DFT results

## MgScIrRh in F-43m, #216
HSE06 results
lowest zone-centre optic mode frequency (negative when imaginary): 157.8 cm-1

## FeRu3Ga12 in Amm2, #38, +2.4% biaxial strain in the (001) plane
PBEsol results
lowest zone-centre optic mode frequency (negative when imaginary): 60.25 cm-1

## D022 TaNi3 in I4/mmm
PBEsol results
room-temperature resistivity: 9.5 μΩ·cm

## BaPd4O8 in R-3m, #166
r2SCAN-L results
remark: doubtful: it includes the strain energy of another functional's geometry
formation enthalpy: -0.89 eV per atom

## Zn2Ge2P2SbAs in P1, #1, +0.8% biaxial strain in the (001) plane
PBEsol results
lowest zone-centre optic mode frequency (negative when imaginary): 68.66 cm-1

## HgCdSSe in R3m, #160
N12-SX results
theoretical minimum direct band gap: 0.741 eV
harmonic average of the effective mass of holes over crystal directions: 0.187 mₑ

## HgTe in F-43m, -1.5% biaxial strain in the (001) plane
BEEF-vdW results
theoretical VBM–CBM gap: 0.00 eV
experimental value: unstrained HgTe (zincblende, F-43m): band gap = 0.0 eV (298 K, zero-gap, direct)

## In4HgSeTe2 in P2/m, #10, at 1 GPa
HSEsol results
remark: doubtful: differences from other cells or methods may come from unequal k-meshes, smearings or other settings
density of electronic states g(E) within roughly 0.2 eV on either side of the Fermi level: 0.326 states/eV per atom

## PtGe in P213, #198
vdW-DF-cx results
lowest zone-centre optic mode frequency (negative when imaginary): 56.78 cm-1

## NiO2F2 in P-1, +2.4% uniaxial strain along [010], other dimensions held
HISS results
theoretical VBM–CBM gap: 2.60 eV

## β-Ga2O3 in C2/m, #12, -1.2% biaxial strain in the (100) plane
HSE06 results
theoretical minimum direct band gap: 4.277 eV
experimental value: unstrained Ga2O3 (β, C2/m): smallest direct gap = 4.9 eV (ARPES)

## Rh4SbAs3Se4 in R3
optB86b-vdW results
remark: doubtful: it includes the strain energy of another functional's geometry
formation enthalpy: -0.54 eV per atom

## Ni4Au in R-3m, #166, at 2 GPa
MS1 results
net magnetic moment μ: 0.62 μB per atom

## BiSF in P3m1, #156
rVV10 results
lowest zone-centre optic mode frequency (negative when imaginary): 120.9 cm-1

## ScInN2 in I41/amd, -0.75% biaxial strain in the (001) plane
PET-MAD-S 1.6+D3(BJ) (machine-learned potential) results
volume per atom: 11.7 Å³ per atom

## Ba2Te3S in P1, #1
r2SCAN results
remark: doubtful: the k-mesh, or the interpolation on it, may be too coarse
⟨d_NN⟩: 2.940 Å
average distance from Te to the nearest atom: 2.791 Å

## Zn4SeS2Te in I-4, #82
PBEsol results
mean electronic dielectric constant ε_∞: 7.265
static refractive index n(0) averaged over directions: 2.695
signed birefringence (n_ε − n_ω): 0.018

## BaSrCrTaO6 in F-43m
PBEsol+U results
remark: not the ground state
highest spin magnetic moment among all atomic sites: 2.771 μ_B

## Ni3InSn2 in P6/mmm, +3% biaxial strain in the (0001) plane, other dimensions held
HSE06 results
density of electronic states g(E) within roughly 0.2 eV on either side of the Fermi level: 0.228 states/eV per atom
strain energy: 24.68 meV/atom
average of the two in-plane principal stresses (tension taken as positive): 7.202 GPa

## Ta2V3Cu in R-3m
r2SCAN results
theoretical VBM–CBM gap: 0.00 eV

## MoSbBi in I4/mmm, #139
r2SCAN+D3(BJ) results
density of electronic states g(E) within roughly 0.2 eV on either side of the Fermi level: 0.501 states/eV per atom

## La2Ru2GeSi in P4mm, #99, at 8 GPa
HSE06 results
theoretical VBM–CBM gap: 0.00 eV

## rock salt SnSe
Hartree-Fock+SOC results
volume per atom: 31.7 Å³ per atom
experimental value: volume = 27.27 Å³/atom (diffraction)

## KCdBiCl6 in P312, #149
EV93 results
remark: doubtful
harmonic average of the effective mass of holes over crystal directions: 6.008 mₑ